Calculated properties

1. Mg6MnO8 [Fm-3m]: r2SCAN+U largest spin moment within a sphere 2.64 μB
2. Ba3LuRu2O9 [P6_3/mmc, No. 194]: r2SCAN largest spin moment within a sphere 1.35 μB, best other order less best altermagnet -88 meV per magnetic atom
3. K3MoCl6 (potassium hexachloromolybdate(III)) [P2_1/c, No. 14]: r2SCAN+U+rVV10 largest spin moment within a sphere 2.17 μB, mean spin splitting in the top 1 eV of filled states 0.011 eV, mean spin splitting in the bottom 1 eV of empty states 0.009 eV, best other order less best altermagnet 0.3 meV per magnetic atom
4. FrCuAmS3 [Cmcm]: r2SCAN+rVV10 largest spin moment within a sphere 5.57 μB, best other order less best altermagnet -138 meV per magnetic atom
5. Fr2PaTe3 [C2/m, No. 12]: r2SCAN+rVV10 largest spin moment within a sphere 1.08 μB
6. Cs2NaYbCl6 [Fm-3m, No. 225]: r2SCAN+rVV10 largest spin moment within a sphere 0.89 μB
7. Mg3CrRh4 [P4/mmm]: r2SCAN largest spin moment within a sphere 2.68 μB
8. BiCuF6 [C2/m]: r2SCAN+U+rVV10 largest spin moment within a sphere 1.20 μB
9. CuAu2F6 [C2/c, No. 15]: r2SCAN largest spin moment within a sphere 0.77 μB
10. La2Fe3Si5 [Ibam, No. 72]: r2SCAN largest spin moment within a sphere 2.32 μB, best other order less best altermagnet -115 meV per magnetic atom
11. PdSbO4 [Pnc2]: r2SCAN largest spin moment within a sphere 0.57 μB, best other order less best altermagnet -61 meV per magnetic atom
12. Na3Y3NpSe8 [R-3m, No. 166]: r2SCAN+rVV10 largest spin moment within a sphere 3.06 μB
13. CaLaFeSbO6 [P1, No. 1]: r2SCAN+U largest spin moment within a sphere 3.43 μB
14. CeAu2Al2 [P4/nmm, No. 129]: r2SCAN largest spin moment within a sphere 1.00 μB
15. Sc8Ga2Bi [C2/m, No. 12]: r2SCAN largest spin moment within a sphere 0.30 μB
16. Sr2BiPuO6 [C2/m, No. 12]: r2SCAN+U largest spin moment within a sphere 2.84 μB
17. GeV(BO3)2 [R-3, No. 148]: r2SCAN+U largest spin moment within a sphere 2.32 μB
18. Sc4CoNi2Cu [R-3m]: r2SCAN largest spin moment within a sphere 1.31 μB
19. Gd2Ti2O7 [C2/m]: r2SCAN largest spin moment within a sphere 6.85 μB [observed: Gd2Ti2O7 (Fd-3m): ordered moment = 6.7 μB (for Gd, give or take 0.1, the largest, on the ordered three quarters of sites, at 0.03 K, by neutron diffraction, on a powder)]
20. Mn2Pd8Sb [C2/m, No. 12]: r2SCAN largest spin moment within a sphere 4.14 μB
21. MnPdPt2 [P4/mmm, No. 123]: r2SCAN largest spin moment within a sphere 3.94 μB
22. La2FeSi3 [Fmmm, No. 69]: r2SCAN largest spin moment within a sphere 2.44 μB
23. Na2CeNpS4 [P2/m, No. 10]: r2SCAN largest spin moment within a sphere 3.62 μB
24. Ti4Cu3Zn2 [C2/m, No. 12]: r2SCAN largest spin moment within a sphere 0.74 μB